CaPdAl (P4/nmm) | DFT-r2SCAN | ρ × λ parallel to the c axis 33.95 10⁻¹⁶ Ω m²
Sr2MnO4 (I4/mmm), +2.4% (100) biaxial strain | DFT-r2SCAN (remark: not the ground state) | lowest q = 0 optical phonon frequency ν_opt (minus sign if imaginary) -158.5 cm⁻¹
Sr2Au (Cmce) | DFT-HSE06 | V/N 44 Å³/atom
KAlSi (P63/mmc) | PBEsol on HSE06 bands + SOC | μn (directional avg., T = 300 K) 201.0 cm²/Vs | electron mobility in the ab plane at 300 K 256.0 cm²/Vs | electron mobility (∥ c, 300 K) 90.96 cm²/Vs | hole mobility μh at 300 K (averaged over directions) 36.48 cm²/Vs | hole mobility perpendicular to the c axis at 300 K 52.93 cm²/Vs | hole mobility parallel to c at T = 300 K 3.583 cm²/Vs
WMnAl (I4mm), constrained to the CrMnAl lattice | WC | calculated bandgap 0.0 eV
CoNi2Ga3 (P4/mmm), at 8 gigapascals | DFT-HSE06 (remark: without LO-TO splitting) | highest Γ-point phonon frequency 257 cm⁻¹
Ti2TaS5Se (P3m1), at 1.5 gigapascals | r2SCAN+D3(BJ) | V/N 19 Å³/atom
ordered Ge0.25Si0.75 (I-42d), uniaxial [100] strain of +1.5% | MACE-MPA-0 (machine-learned potential) (remark: without LO-TO splitting) | highest Γ-point phonon frequency 395 cm⁻¹ [experiment: Ge0.25Si0.75 (diamond-type random alloy, Fd-3m): highest zone-centre phonon = 502 cm⁻¹ (film, 300 K, Raman scattering)]
Au2In (Cmcm), constrained to the Li2In lattice | DFT (LDA) | near-Fermi-level density of states (DOS, window half-width ≈ 0.2 eV) 0.244 states/eV per atom
KLaS2 (R-3m), uniaxial [1-100] strain of +1.5% | DFT-r2SCAN | static relative permittivity 12
pyrite-type PtN2, uniaxial [001] strain of -1.5% | DFT-PBEsol | strain energy per atom 5.103 meV per atom | uniaxial stress (+ tensile, − compressive) -12.05 GPa
φ-AgIn2 (I4/mcm), -3% biaxial strain in the (001) plane, other dimensions held | DFT-HSE06 (remark: doubtful: the k-mesh, or the interpolation on it, may be too coarse) | strain energy per atom 17.29 meV per atom
SrWS4 (I41/a) | DFT-HSE06 | V/N 27 Å³/atom
AlNH2 (Cm) | r2SCAN+D4 | V/N 10 Å³/atom
Hf2CoCu (Fm-3m) | DFT-r2SCAN | V/N 16 Å³/atom
BeHg3S4 (I-42m), +0.5% (001) biaxial strain | DFT-PBEsol | V/N 22 Å³/atom
SrMgPtGe2 (I-4m2) | DFT-r2SCAN | phonon-limited basal-plane resistivity at 300 K 17.79 uOhm cm | phonon resistivity ρph parallel to c at T = 300 K 24.11 uOhm cm | λep 0.286 | mean free path of electrons at 300 K 10.67 nm
BaHgGa2Al (I-4m2) | DFT-PBEsol | near-Fermi-level density of states (DOS, window half-width ≈ 0.2 eV) 0.298 states/eV per atom | GH 35.71 GPa | Young's modulus E in the Hill approximation 88.22 GPa | C11 95.32 GPa | C12 24.79 GPa | C13 40.99 GPa
VRuFe4 (F-43m), constrained to the TaRuFe4 lattice | MACE-MPA-0 (machine-learned potential) (remark: without LO-TO splitting) | highest Γ-point phonon frequency 247 cm⁻¹
Mg3Hg3S4Se2 (P3m1) | vdW-DF3-opt2 | formation energy -0.8 eV/atom
CaHg2 (C2/m) | DFT-r2SCAN (remark: doubtful) | near-Fermi-level density of states (DOS, window half-width ≈ 0.4 eV) 0.442 states/eV per atom
zinc-blende GaN, -1.2% (110) biaxial strain | DFT-PBEsol (remark: without LO-TO splitting) | highest Γ-point phonon frequency 553 cm⁻¹ [experiment: unstrained GaN (F-43m): highest zone-centre phonon = 552 cm⁻¹]
Ti2HfC3 (Immm) | DFT-r2SCAN | λep 0.229 | mean free path of electrons at 300 K 18.61 nm
ordered HgS0.25Se0.25Te0.5 (P3m1) | DFT-PBEsol (remark: without LO-TO splitting) | highest Γ-point phonon frequency 242 cm⁻¹